Q: What does r2SCAN+rVV10 give for Sr3NiZn2 (Pnma)?
A: The E_f is -0.1 eV per atom.

Task: estimate the r2SCAN result for Sc3Zn3O (Fd-3m).
Answer: E_f -1.2 eV per atom

Task: estimate the r2SCAN result for YGa3S6 (R-3).
Answer: average volume per atom 21 Å^3/atom

Q: What does r2SCAN give for Fe6Ga2Al (P-3m1)?
A: The bulk elastic modulus is 158 GPa.

Q: What does RPBE give for a (010) slab of Ba2AlGe2 (Ibam)?
A: The energy of nitrogen adsorption with the revised Perdew–Burke–Ernzerhof (RPBE) functional is 0.28 eV.

Task: estimate the RPA, on RPBE's structures result for the (010) surface of NiRh2Te2 (Ibam).
Answer: OH adsorption energy (RPA) 0.86 eV, ΔE_O* (RPA) 2.11 eV and adsorption energy difference (O minus OH) in the random phase approximation 1.25 eV

Task: estimate the r2SCAN+U result for Li2Zn2Mo3O12 (P-1).
Answer: density ρ 4.03 g/cm^3 and formation energy ΔEcp relative to the most competing phases 15 meV per atom

Task: estimate the r2SCAN result for a neutral zinc vacancy in stannite-type CuZn2InSe4 (Zn-rich).
Answer: energy of formation 2.3 eV

Task: estimate the r2SCAN result for AuGa (Pnma).
Answer: density ρ 12.48 g/cm^3, formation energy ΔEcp relative to the most competing phases -19 meV per atom, atomisation energy per atom 3.35 eV per atom and N(EF) 0.24 per eV per atom

Q: What does r2SCAN+rVV10 give for KHTeOF4 (P21)?
A: The net magnetization is 0.0 Bohr magnetons per atom.

Task: estimate the r2SCAN+rVV10 result for Na3ZnF6 (P21/c).
Answer: average volume per atom 12 Å^3/atom

Task: estimate the r2SCAN result for Zr36Al (P-3m1) (no spin).
Answer: density ρ 6.32 g/cm^3, atomisation energy per atom 5.57 eV per atom and N(EF) 0.865 per eV per atom

Task: estimate the r2SCAN result for Zr4RhCd (P4/mmm).
Answer: density ρ 7.66 g/cm^3, formation energy ΔEcp relative to the most competing phases -5 meV per atom, atomisation energy per atom 5.24 eV per atom and N(EF) 0.69 per eV per atom

Q: What does r2SCAN+rVV10 give for HfGeO4 (I41/a)?
A: The modulus of elasticity in shear is 106 GPa and the E-modulus is 278 GPa.

Q: What does r2SCAN give for a (001) slab of stannite-type Cu2CdGeTe4 (remark: on (001), O next to Cu, H to Te)?
A: The dissociation barrier of adsorbed H2O (r2SCAN) is 1.69 eV, the DFT-r2SCAN reaction barrier for H2O dissociation starting from the free molecule and clean surface is 1.32 eV, the r²SCAN co-adsorption energy of adjacent H2O fragments is 1.29 eV and the TS energy for H2O bond scission calculated with the r2SCAN meta-GGA is 1.32 eV.

Task: estimate the AMSET in r2SCAN with spin-orbit coupling result for ordered Mg0.5Cd0.5Se (P-4m2) (temperature: 300, carriers: electrons, doping: 19).
Answer: n-type carrier mobility at 300 K computed with AMSET 204 cm²/(V s), n-type Seebeck coefficient S (10¹⁹ cm⁻³, 300 K, AMSET) -115 uV/K and peak n-type thermoelectric power factor S²σ at 300 K from AMSET 4.9 μW/(cm K²)

Q: What does PBEsol give for Sc2ZnN (Cmcm)?
A: The E_f is -1.2 eV per atom.

As measured, MgMoO4 (C2/m) has a volume of 13.23 Å³/atom (293 K, diffraction).
Q: What does HSE06 give for β-MgMoO4?
A: The average volume per atom is 13 Å^3/atom.

Task: estimate the r2SCAN result for the (11-23) surface of LiNbO3-type ZnSnO3 (R3c) (remark: may be polar).
Answer: E_surf 1.7 J m-2

Experiment gives TaNi3 (Pmmn) a volume of 12.34 Å³/atom (diffraction).
Q: What does r2SCAN give for monoclinic TaNi3?
A: The average volume per atom is 12 Å^3/atom.

Task: estimate the QSGW with the vertex result for InSbTe3 (R3m).
Answer: vertex-corrected QSGW band gap 0.30 eV and lowest direct QP bandgap (QSGW incl. vertex correction) 0.86 eV

Q: What does r2SCAN give for Cs8Cd7In8MoF48 (Cm) (remark: the magnetic order is undecided)?
A: The site magnetic moment (max.) is 1.69 μB, the saturation magnetisation μ_0M_s is 0.03 T, the abs((N_↑ − N_↓)/(N_↑ + N_↓)) at EF is 1 % and the ferromagnetic stabilization energy relative to the lowest competing magnetic order is 0.0 meV per magnetic atom.

Q: What does r2SCAN+rVV10 give for a neutral antimony vacancy in ordered Sb2Se1.5S1.5 (Pmc21)?
A: The change in total cell magnetization due to one vacancy is 1 μB.

Q: What does r2SCAN+D4 give for AuGeTe (Pbcn)?
A: The bulk elastic modulus is 44 GPa.